{"compound": "VNbWC3", "space_group": "I4mm", "system": "+1.5% uniaxial strain along [100]", "method": "DFT (PBEsol)", "remark": "without LO-TO splitting", "highest phonon wavenumber at q = 0 (without LO–TO splitting) [cm⁻¹]": 750}
{"compound": "Cs2NaInCl6", "space_group": "Fm-3m", "method": "DFT (PBEsol)", "remark": "without LO-TO splitting", "highest phonon wavenumber at q = 0 (without LO–TO splitting) [cm⁻¹]": 285, "lab value": "highest zone-centre phonon = 292 cm⁻¹ (powder, Raman spectroscopy)"}
{"compound": "MgZrN2", "space_group": "R-3m", "system": "at 5 GPa", "method": "DFT (r2SCAN)", "remark": "without LO-TO splitting", "highest phonon wavenumber at q = 0 (without LO–TO splitting) [cm⁻¹]": 660}
{"compound": "ZrCu2Te3", "space_group": "C2/m", "system": "at 8 GPa", "method": "DFT (PBEsol)", "remark": "without LO-TO splitting", "highest phonon wavenumber at q = 0 (without LO–TO splitting) [cm⁻¹]": 261}